{"compound": "TlGaAlP3", "space_group": "Imm2", "system": "(010) face, film thickness 4.0 Å", "method": "r2SCAN+D3(BJ)", "ionization energy [eV]": 5.50}
{"compound": "stishovite (SiO2)", "space_group": "P4_2/mnm", "system": "(100) face, film thickness 12.6 Å", "method": "DFT-LDA", "ionization energy [eV]": 8.80, "lab value": "SiO2 (amorphous): ionisation energy 9.4 eV"}
{"compound": "Pb2SnSeTe2", "space_group": "Imm2", "system": "(100) surface, 8.9 Å film", "method": "DFT (PBE)", "ionization energy [eV]": 4.38}
{"compound": "SnS2", "space_group": "Fd-3m", "system": "(001) face, film thickness 5.3 Å", "method": "r2SCAN meta-GGA", "ionization energy [eV]": 6.16, "lab value": "SnS2 (2H polytype, hexagonal layered, P-3m1): ionisation energy 6.44 eV (single crystal, (001) face, 300 K, XPS valence band and secondary electron cut-off)"}
{"compound": "Li2AgAlN2", "space_group": "Pmn2_1", "system": "(100) face, film thickness 4.8 Å", "method": "DFT (PBE)", "remark": "doubtful: the cells may differ in a second way, such as a distortion that only some of them made, so their differences needn't come from the stated change", "ionization energy [eV]": 3.53}
{"compound": "orthorhombic perovskite SrSnO3", "space_group": "Pnma", "system": "(001) face, film thickness 11.6 Å", "method": "PBE+D3", "ionization energy [eV]": 6.02, "lab value": "SrSnO3 (Pnma): ionisation energy 7.923 eV (film, 11 nm, in situ UPS)"}
{"compound": "Sc4AlInN6", "space_group": "C2/m", "system": "(010) face, film thickness 14.0 Å", "method": "HSEsol", "ionization energy [eV]": 3.85}
{"compound": "LuInAsCl", "system": "neutral As-on-In antisite in a sheet, 36-atom cell", "method": "DFT (PBE)", "remark": "doubtful", "ionization energy [eV]": 3.78}
{"compound": "β-Si3N4", "space_group": "P63/m", "system": "(0001) surface, 4.4 Å film", "method": "DFT (PBEsol)", "ionization energy [eV]": 5.88}
{"compound": "CdZn3O4", "space_group": "P3m1", "system": "(11-20) surface, 4.9 Å film", "method": "DFT (PBEsol)", "ionization energy [eV]": 5.92}
{"compound": "β-AlGaO3", "system": "(100) face, film thickness 17.7 Å", "method": "DFT (PBEsol)", "ionization energy [eV]": 6.90}
{"compound": "GeSe2", "space_group": "Fdd2", "system": "(010) face, film thickness 10.1 Å", "method": "r2SCAN meta-GGA", "ionization energy [eV]": 6.11}
{"compound": "GeSi3", "space_group": "C2/m", "system": "(001) surface, 6.7 Å film, hydrogen-capped", "method": "r2SCAN meta-GGA", "ionization energy [eV]": 5.34}
{"compound": "Ag3In2BiO6", "space_group": "C2/m", "system": "(010) face, film thickness 15.3 Å", "method": "r2SCAN meta-GGA", "ionization energy [eV]": 5.12}
{"compound": "K4NaCl5", "space_group": "C2/m", "system": "(100) face, film thickness 12.8 Å", "method": "DFT (PBE)", "ionization energy [eV]": 4.82}
{"compound": "BiSbS3", "space_group": "R3m", "system": "sheet, 3 layers", "method": "DFT-LDA", "remark": "doubtful", "ionization energy [eV]": 5.97}
{"compound": "CdCl2", "space_group": "Pnnm", "system": "(001) face, film thickness 9.7 Å", "method": "r2SCAN meta-GGA", "ionization energy [eV]": 7.66}
{"compound": "SnSSe", "space_group": "P6_3mc", "system": "freestanding sheet, 2L", "method": "optB86b-vdW", "remark": "doubtful", "ionization energy [eV]": 6.48}
{"compound": "SnGe", "space_group": "R-3m", "system": "(0001) face, 7.2 Å layer with hydrogen surface passivation", "method": "DFT-LDA", "ionization energy [eV]": 4.67}
{"compound": "In3GaTe2Se2", "space_group": "Cm", "system": "sheet, 2 layers", "method": "HSE06 hybrid DFT", "remark": "doubtful", "ionization energy [eV]": 5.55}
{"compound": "Cs2S3", "space_group": "Cmc2_1", "system": "(100) face, film thickness 11.4 Å", "method": "DFT (PBEsol)", "ionization energy [eV]": 4.28}
{"compound": "InGaSb2", "space_group": "Pmn21", "system": "(100) surface, 6.7 Å film", "method": "DFT (PBE)", "ionization energy [eV]": 4.66}
{"compound": "diamond cubic Si", "space_group": "Fd-3m", "system": "(111) face, 18.9 Å layer with hydrogen surface passivation", "method": "DFT (PBEsol)", "ionization energy [eV]": 4.69}
{"compound": "InGaSSe", "space_group": "R3m", "system": "freestanding sheet, 1L nanosheet", "method": "PBE0@PBE", "remark": "doubtful", "ionization energy [eV]": 6.80}
{"compound": "hexagonal WO3", "space_group": "P6/mmm", "system": "(11-20) face, film thickness 12.4 Å", "method": "AM05", "ionization energy [eV]": 6.83}
{"compound": "K2AgTaS4", "space_group": "Fddd", "system": "(010) face, film thickness 16.9 Å", "method": "LAK", "ionization energy [eV]": 5.32}
{"compound": "InGaO3", "space_group": "R-3", "system": "(0001) face, film thickness 14.3 Å", "method": "DFT (PBE)", "ionization energy [eV]": 6.11}
{"compound": "MoSeTe", "space_group": "P6_3mc", "system": "freestanding sheet, 2L", "method": "rev-vdW-DF2", "remark": "doubtful", "ionization energy [eV]": 5.73}
{"compound": "GeSiO4", "space_group": "P-42_1m", "system": "(100) face, film thickness 8.6 Å", "method": "vdW-DF-C09", "ionization energy [eV]": 8.39}
{"compound": "InGaSe2", "space_group": "P-3m1", "system": "sheet, 4 layers", "method": "PBEsol+D3(BJ)", "ionization energy [eV]": 5.14}
{"compound": "MgCrO4", "space_group": "I4_1/amd", "system": "(110) face, film thickness 4.7 Å", "method": "DFT (PBEsol)", "remark": "doubtful", "ionization energy [eV]": 7.64}
{"compound": "Al3P2As", "space_group": "P3m1", "system": "(11-20) face, film thickness 7.9 Å", "method": "RPBE+D3", "ionization energy [eV]": 5.54}